Simulation summary

- La₂Au₆Si [P3̄m1]: PET-MAD-S 1.6 (machine-learned potential) volume 21.1 Å³ per atom
- Ba₂PbSn₂O₇ [I4/mmm], at 10 GPa: DFT (PBEsol) volume 14.1 Å³ per atom
- cubic perovskite SrSiO₃, -1% biaxial strain in the (001) plane: hybrid DFT (HSE06) volume 9.6 Å³ per atom [observed: unstrained SrSiO3 (C2/c): volume = 14.87 Å³/atom (293 K, diffraction)]
- Al3S4 [Fd-3m]: OFR2 volume 17.9 Å³ per atom
- Hf₆ZrTiO₂ [P4/mmm]: hybrid DFT (HSE06) volume 18.0 Å³ per atom
- Y2ScInN [P4/mmm]: WC volume 20.2 Å³ per atom
- chalcopyrite AgAlSe₂, -0.5% biaxial strain in the (001) plane: hybrid DFT (HSE06) volume 24.7 Å³ per atom [observed: unstrained AgAlSe2 (I-42d): volume = 23.83 Å³/atom (diffraction)]
- HfZr2Se6 [P-31m], P-31m order with 67% unlike pairs: r2SCAN+D3(BJ) volume 25.4 Å³ per atom
- Sr₄Au₃Sb [I4/mmm], -2% biaxial strain in the (001) plane: hybrid DFT (HSE06) volume 28.9 Å³ per atom
- Ni₂Co₇ [Immm], -1% biaxial strain in the (100) plane: SevenNet-0 (machine-learned potential) volume 10.7 Å³ per atom
- Sr₄MgZnSb₄ [Cm], +1.5% biaxial strain in the (001) plane: DFT (PBEsol) volume 32.4 Å³ per atom
- LiSeAsS [Cm], -0.5% biaxial strain in the (100) plane: DFT (r2SCAN) volume 20.4 Å³ per atom
- La₂Si₂O₇ [C2/m]: MACE-MPA-0 (machine-learned potential) volume 15.0 Å³ per atom [observed: La2Si2O7 (P-1): volume = 13.17 Å³/atom (diffraction)]
- Ti₂W₁₀Al₃Cu [Fmm2]: DFT (PBEsol) volume 15.1 Å³ per atom
- Zr₂TiCu₃ [P4/mmm]: hybrid DFT (HSE06) volume 16.6 Å³ per atom
- Au₃TaTe₄ [P4̄2m], -1% biaxial strain in the (001) plane: MACE-MPA-0 (machine-learned potential) (remark: doubtful: it relaxed to a cell whose proportions differ from the given one's by over 8%) volume 30.7 Å³ per atom